BaAlGeH in P-3m1 / r2SCAN+rVV10 / volume: 21 Å³ per atom [experimental value: BaAlGeH (P3m1): volume 21.32 Å³/atom (300 K, diffraction)]
HfTa2B2C in Cmmm / r²SCAN / formation energy: -0.9 eV per atom
Ca$_4$BiSbO in I4mm, #107 / r2SCAN, of the electrons alone, at long wavelengths / refractive index: 2.850 / birefringence: 0.102
KHgScSe$_3$ in Cmcm, #63 / r2SCAN, of the electrons alone, at long wavelengths / birefringence: 0.674 / refractive index: 2.574
Ba2AgF6 in I4/mmm / r2SCAN+rVV10 / formation energy: -3.2 eV per atom
chalcopyrite CuGaTe2 in I-42d / HSE06 / calculated band gap: 1.3 eV [experimental value: band gap 1.24 eV (chalcopyrite)]
hafnium nickel stannide half-Heusler / r²SCAN / net magnetic moment: 0.0 μB per atom
potassium graphitide in P6/mmm, #191 / r²SCAN / net magnetic moment: 0.0 μB per atom
Cs2HgSe2 in Pbam / r2SCAN+rVV10 / density: 5.19 g/cm³ / energy above competing phases: -37 meV/atom / cohesive energy: 2.59 eV/atom
Dy$_3$Al$_3$O$_8$(CO$_3$) in P6$_3$/mcm, #193, non-spin-polarized / r²SCAN / density: 6.54 g/cm³
Li$_2$PtH$_2$ in Immm, #71 / r²SCAN / volume: 10 Å³ per atom
BaCd$_2$GeSi in I4mm, #107 / PBEsol / resistivity at 300 K of a square wire 8 nm wide: 72.4 μΩ cm
PbFCl-type CaHCl in P4/nmm / PBEsol's harmonic phonons / signed zero-point shift of the gap at a fixed lattice: -579 meV / shift of the gap at 300 K at a fixed lattice: -762 meV
trisodium orthovanadate in P2$_1$, #4 / a learned potential, harmonic, on a structure that the potential relaxed and DFT didn't / lowest optical phonon at Γ (negative if imaginary) by a learned potential: 78 cm⁻¹ / highest phonon at Γ without the LO shift by a learned potential: 883 cm⁻¹ / lowest phonon among the waves that double the cell (negative if imaginary) by a learned potential: 42 cm⁻¹ / most imaginary phonon (negative, or 0 if there is none) by a learned potential: 0 cm⁻¹ / top of the phonon spectrum by a learned potential: 950 cm⁻¹ / mean phonon frequency by a learned potential: 330 cm⁻¹
BaHgBO3 in #12 / HSE06+D3 / calculated least direct gap: 3.98 eV / density: 6.32 g/cm³ / energy above competing phases: 56 meV/atom
LaAcI$_2$ in P$\bar{3}$m1, #164 / r2SCAN+rVV10 / formation energy: -1.3 eV per atom
monoclinic zinc metasilicate pyroxene / r²SCAN / ratio of the lattice thermal conductivity in r2SCAN at 300 K in the best direction to that in the worst: 2.7 / lattice thermal conductivity in r2SCAN at 300 K in the worst direction: 2.13 W/(m K) / mean width of the phonons, as a share of their frequency, in r2SCAN at 300 K: 3.0 % / lattice thermal conductivity in its best direction at 300 K by the Boltzmann equation in r2SCAN: 5.79 W/(m K) / free path beyond which half of the heat is carried at 300 K by the Boltzmann equation in r2SCAN: 7.6 nm / mean lattice thermal conductivity with one isotope of each element at 300 K by the Boltzmann equation in r2SCAN: 3.45 W/(m K)
LaAlH$_6$ in R$\bar{3}$m, #166 / r2SCAN+rVV10 / calculated band gap: 3.0 eV
YbAu$_2$In in Fm$\bar{3}$m, #225 / r²SCAN / formation energy: -0.7 eV per atom
NiPtInSb in P3m1, #156 / r²SCAN / density: 10.89 g/cm³ / energy above competing phases: 30 meV/atom / cohesive energy: 4.23 eV/atom / states at Fermi level: 0.43 per eV per atom
Sr$_3$SiI$_2$ in Immm, #71 / r2SCAN+rVV10 / formation energy: -1.2 eV per atom
SrBi$_2$S$_4$ in R$\bar{3}$m, #166 / r2SCAN+rVV10 / lowest optical vibration at Γ: 30 cm⁻¹ / highest vibration at Γ, with the longitudinal shift: 292 cm⁻¹ / mean frequency of the polar vibrations: 77 cm⁻¹
Sb$_4$O$_5$ in I$\bar{4}$m2, #119 / r²SCAN / calculated Kane energy of the transition across the least direct gap: 0.40 eV
CaBeO$_2$ in I$\bar{4}$2d, #122 / r²SCAN / static dielectric constant: 14